DFT results

[r2SCAN+D3(BJ)] TaW3Se7Te in P3m1: volume = 21.5 Å³ per atom
[r2SCAN] Rb2SeCl6 in Fm-3m: B0 = 15 GPa
[PBEsol+SOC] W in Fm-3m: density of electronic states g(E) within roughly 0.2 eV on either side of the Fermi level = 0.991 states/eV per atom
[r2SCAN+rVV10] HfTiMo2O10 in P-1, +2.4% uniaxial strain along [001] (remark: doubtful): directional harmonic mean hole mass ⟨1/mh*⟩⁻¹ = 8.263 m_0
[HSE06] FeIn2S4 in I-4: volume = 24.9 Å³ per atom
[PBEsol] Ti10ON in P-1, -1% uniaxial strain along [001]: density of electronic states g(E) within roughly 0.4 eV on either side of the Fermi level = 0.870 states/eV per atom, E_strain = 0.892 meV atom⁻¹, uniaxial tensile stress (negative in compression) = -2.038 GPa
[rVV10] C10H10Br2N2 in P-1, at 3 GPa: unit-cell edge length a = 6.521 Å, lattice parameter b = 6.690 Å, cell parameter along the c axis = 6.733 Å, calculated density = 2.208 g/cm³, average nearest-neighbor distance ⟨dNN⟩ = 1.195 Å, smallest first-neighbour distance of carbon = 1.083 Å; vs measured: C10H10Br2N2 (P-1): a = 4.897, b = 7.654, c = 7.971 Å (single crystal, 293 K, single-crystal X-ray diffraction, on the paper's own axes)
[TM] Hf2Pt2Co2ZnGa in P-4m2, +2.25% uniaxial strain along [110], other dimensions held: calculated bandgap energy = 0.00 eV
[MS0] CdMg7S6Se2 in P3m1, +3% biaxial strain in the (0001) plane, other dimensions held: directional harmonic mean hole mass ⟨1/mh*⟩⁻¹ = 0.742 m_0
[r2SCAN] Hf3TiO8 in Cmmm: volume = 10.4 Å³ per atom
[r2SCAN] UAsS in I4/mmm: elastic stiffness coefficient c13 = 43.50 GPa, elastic stiffness coefficient c33 = 154.9 GPa, elastic stiffness coefficient c44 = 53.05 GPa, maximum site-projected spin moment = 2.359 Bohr magnetons, Poisson's ratio (Voigt–Reuss–Hill average) = 0.230, longitudinal acoustic velocity (polycrystalline average) = 4.306 km/s; vs measured: UAsS (P4/nmm): ordered moment 1.24 μB (for U, by neutron scattering)
[MACE-MPA-0 (machine-learned potential)] SrCaO4 in C2 (remark: without LO-TO splitting): ω_max(Γ) = 811 cm-1
[MS1] hexagonal WC in P-6m2: formation energy from the elements = -0.04 eV atom⁻¹; vs measured: formation enthalpy -9.1 kcal/mol, or -0.197 eV/atom (hexagonal)
[PBEsol] AgIrRh4Ni2Al8 in Imm2: formation energy from the elements = -0.78 eV atom⁻¹
[SevenNet-l3i5 (machine-learned potential)] PtNi in Pmmn: isotropic shear modulus μ (Hill approximation) = 61.35 GPa, VRH-averaged elastic modulus E = 166.4 GPa, Poisson's ratio (Voigt–Reuss–Hill average) = 0.356, longitudinal acoustic velocity (polycrystalline average) = 4.164 km/s, shear sound speed (polycrystalline) = 1.969 km/s, elastic Debye temperature θD = 278.3 K
[PET-OMat-S (machine-learned potential)] Ir4Rh2NiAl7 in C2/m: B0 = 204 GPa
[r2SCAN] HfTi2O6 in C2/m: formation energy from the elements = -3.49 eV atom⁻¹
[PET-OMat-S (machine-learned potential)] MnIr3Al2 in P-3m1: volume = 13.9 Å³ per atom
[r2SCAN] V2CrSi6 in C222: volume = 12.2 Å³ per atom
[PBEsol] SnGe3Pb6 in Imm2: density of electronic states g(E) within roughly 0.2 eV on either side of the Fermi level = 0.210 states/eV per atom
[HSE06+D3(BJ)] C6H6F8O6 in C2/c, at 3 GPa (remark: doubtful: the cell may not be fully relaxed): calculated bandgap energy = 6.45 eV
[r2SCAN] MnRhCoGe in F-43m: magnetic moment = 1.26 μ_B/atom; vs measured: saturation moment per atom 1.225 μB (LiMgPdSn-type (Y-type) cubic Heusler, 5 K, vibrating sample magnetometry up to 50 kOe)
[PBEsol] Cd5MgS5Te in P3m1: volume = 25.8 Å³ per atom
[PBEsol] CdBiAsO5 in P-1, -1.5% biaxial strain in the (001) plane: E_strain = 2.672 meV atom⁻¹, mean in-plane stress (negative in compression) = -1.759 GPa